First-principles data

* Ba4GeSi in R-3m: DFT-PBEsol atomic volume 40.2 A^3/atom
* F6KMnV in P312: DFT-r2SCAN atomic volume 16.0 A^3/atom
* Co4Fe4Ni4Pd3Pt in C2/m: DFT-PBEsol atomic volume 11.9 A^3/atom
* CaLa3Pt2Si2 in Pm: DFT-PBEsol atomic volume 24.6 A^3/atom
* Pd5Ni in P4/mmm: EAM (force field) atomic volume 14.2 A^3/atom
* S6Sb4Se2Si in R3m: DFT-r2SCAN atomic volume 26.8 A^3/atom
* B2CrW in I4_1md: DFT-r2SCAN atomic volume 9.4 A^3/atom
* orthorhombic platinum monosilicide in Pnma: DFT-HSE06 atomic volume 14.9 A^3/atom [expt.: volume 14.95 Å³/atom (diffraction)]
* SrCa2O3 in P-3m1: rigid-ion Morse (force field) atomic volume 14.6 A^3/atom
* Ga3Al2N2P3 in Cm: r2SCAN+D4 atomic volume 15.9 A^3/atom
* S4Sb6Te5 in C2/m: rVV10 atomic volume 30.2 A^3/atom
* In12C2P3N in P1: PET-MAD-S 1.6 (machine-learned potential) atomic volume 20.8 A^3/atom
* Ag2AlSe4Sr in I222: DFT-PBEsol atomic volume 23.8 A^3/atom
* MoNb in Fd-3m: r2SCAN+rVV10 atomic volume 16.5 A^3/atom
* MgHfTiO5 in Cmc21: DFT-r2SCAN atomic volume 12.2 A^3/atom
* MgZrO3 in I4/mcm: DFT-r2SCAN atomic volume 12.5 A^3/atom
* Co2NbTa in P2_1/m: DFT-r2SCAN atomic volume 14.1 A^3/atom
* orthorhombic lead monoxide: r2SCAN+D3(BJ) atomic volume 19.4 A^3/atom [expt.: volume 19.08 Å³/atom (diffraction)]
* Al3In3S2Te4 in Cm: rev-vdW-DF2 atomic volume 31.0 A^3/atom
* Cd2Co2La4Zn in Pm: MACE-MPA-0 (machine-learned potential) atomic volume 25.3 A^3/atom
* HfIn2Ru8Sc5 in P2/m: DFT-PBEsol atomic volume 16.0 A^3/atom
* cobalt(II) pyrophosphate in C2/m: MACE-MPA-0 (machine-learned potential) atomic volume 11.3 A^3/atom [expt.: volume 11.36 Å³/atom (298 K, diffraction)]
* GePt4Si3Ta4 in Cm: DFT-PBEsol atomic volume 15.4 A^3/atom
* AlGa2P3 in C2: PET-OMat-S (machine-learned potential) atomic volume 20.9 A^3/atom
* Ir5Rh in Amm2: PET-OMat-S (machine-learned potential) atomic volume 14.5 A^3/atom
* MoSb2Y6 in P-62m: DFT-PBEsol atomic volume 26.7 A^3/atom
* CoFeTiV in F-43m: DFT-PBEsol atomic volume 12.0 A^3/atom
* CoCuAu2In2 in C2/m: DFT-PBEsol atomic volume 18.3 A^3/atom
* AgGaTe2 in P21/c: r2SCAN+rVV10 atomic volume 29.4 A^3/atom [expt.: AgGaTe2 (I-42d): volume 29.51 Å³/atom (diffraction)]
* AlOSr3 in Pm-3m: DFT (LDA) atomic volume 25.6 A^3/atom
* Ge3Pt4SiTa4 in Cm: r2SCAN+SOC atomic volume 16.0 A^3/atom
* AuBi2Cs3K2 in C2/m: DFT-PBEsol atomic volume 41.6 A^3/atom